Within rev-vdW-DF2, an atomically thin sheet of tungsten disulfide is found to have an E_vac − E_CBM of 4.0 eV.

VWGe2Si2 [Cmmm] was studied in PET-OMat-S (machine-learned potential), where its enthalpy of formation equals -0.2 eV atom⁻¹.

V3Mn3Pb2 [P-6m2] was studied in DFT (PBEsol), where its enthalpy of formation equals 0.2 eV atom⁻¹.

Within MACE-MPA-0 (machine-learned potential), HfTiZr2N4 [Pmm2] (2:2 superlattice) is found to have an enthalpy of formation of -1.7 eV atom⁻¹.

SrBaHfZrO6 [P4/mmm] (2 + 2 superlattice) was studied in DFT (r2SCAN), where its enthalpy of formation equals -3.7 eV atom⁻¹.

Within DFT (PBEsol), vacancy-ordered double perovskite cesium hexabromostannate is found to have an electron band mass of 0.34 m_e.

Pt4GeSi3 [Pm] was studied in DFT (PBEsol), where its mean atomic volume equals 15 Å^3/atom.

An atomically thin sheet of Ta2SiS2 (parallel bilayer, S-on-Ta stacking) was studied in PBE+D3(BJ), where its E_vac − EF equals 5.1 eV.

rock-salt sodium chloride [Fm-3m] was studied in BLYP, where its total (electronic + ionic) dielectric constant equals 7. When it is measured, the static permittivity is 5.9 (halite, 100 Hz to 10 MHz).

Within DFT (PBEsol), In2AlGaP4 [P-4m2] (1:1 superlattice) is found to have a directionally averaged hole effective mass (harmonic mean) of 0.204 m_e.

A sheet of ScSbSe2Te (two layers, parallel, Te over Se) was studied in PBE+D3(BJ) (remark: doubtful: the gap is so narrow that the bands may be crossed or inverted), where its theoretical minimum direct band gap equals 0.018 eV.

fcc iridium was studied in revPBE, where its density of states within about 0.4 eV of the Fermi energy equals 0.994 states/eV per atom.

Within r2SCAN+rVV10, an atomically thin sheet of tungsten diselenide (bilayer, 180° twist, Se on top of Se) is found to have a valence band maximum below the vacuum level of 5.3 eV.

Within revPBE, BST50 [Pmma] (2:2 superlattice) (remark: doubtful) is found to have a directionally averaged hole effective mass (harmonic mean) of 1.161 m_e.

Within DFT (PBEsol), Hg2SSe [P3m1] is found to have a lattice parameter a of 4.252 Å, a length of lattice vector c of 6.963 Å, a D_calc of 7.803 g/cm³, an average distance from each atom to its closest neighbor of 2.579 Å and a mean separation ⟨d⟩ between sulfur and its 4 closest neighbors of 2.568 Å.

TaNbMo2As4 [P-1] (2:2 superlattice) was studied in DFT (PBE), where its mean atomic volume equals 17 Å^3/atom.

An atomically thin sheet of indium monoselenide was studied in hybrid DFT (HSE06), where its E_vac − E_CBM equals 4.0 eV.

Within DFT (LDA), PtNiGe2 [Pmn21] is found to have a mean atomic volume of 15 Å^3/atom.

ferroelectric lithium niobate was studied in PET-OMat-S (machine-learned potential), where its mean atomic volume equals 11 Å^3/atom. Experiment gives it a volume of 10.55 Å³/atom (diffraction).

Within DFT (LDA), HfZr2MoC2N2 [Pm] (2:2 superlattice) is found to have a density of states within about 0.4 eV of the Fermi energy of 0.385 states/eV per atom.

PtPdTe2Se2 [P2/m] (1 + 1 superlattice) was studied in PET-MAD-S 1.6 (machine-learned potential), where its mean atomic volume equals 24 Å^3/atom.

An atomically thin sheet of MoSeTe (bilayer, one layer rotated by 180°, Te directly above Mo) was studied in DFT (LDA), where its bilayer binding energy equals 0.263 J m⁻².

Within DFT (PBE), Na2BiSbS3Se [Imm2] (1:1 superlattice) is found to have a theoretical bandgap of 0.4 eV.

LiBiTiSnO6 [R3] (1:1 superlattice) was studied in DFT (r2SCAN), where its directionally averaged hole effective mass (harmonic mean) equals 1.463 m_e.

ZrSnSe2S2 [Pm] (1:1 superlattice) was studied in PBE+D3(BJ), where its enthalpy of formation equals -0.9 eV atom⁻¹.

Within revPBE+D3(BJ), an atomically thin sheet of InGaSSe is found to have an E_vac − E_CBM of 4.3 eV.

PtAg4 [R-3m] was studied in PET-OMat-S (machine-learned potential), where its enthalpy of formation equals 0.0 eV atom⁻¹.

Within PET-MAD-S 1.6 (machine-learned potential), MoWO6 [P21/m] (2:2 superlattice) is found to have a K0 of 116 GPa.

NaAgO [Pmmm] (1:1 superlattice) was studied in MACE-MPA-0+D3(BJ) (machine-learned potential), where its enthalpy of formation equals -0.8 eV atom⁻¹.

InAlGaN3 [Pmm2] (1 + 1 superlattice) was studied in DFT (PBE) (remark: doubtful), where its direction-averaged optical dielectric constant equals 6.447.

An atomically thin sheet of InGaTe2 was studied in DFT (LDA) (remark: doubtful), where its E_vac − E_CBM equals 4.1 eV.

ThNBr [P4/nmm] was studied in hybrid DFT (HSE06), where its theoretical bandgap equals 3.8 eV.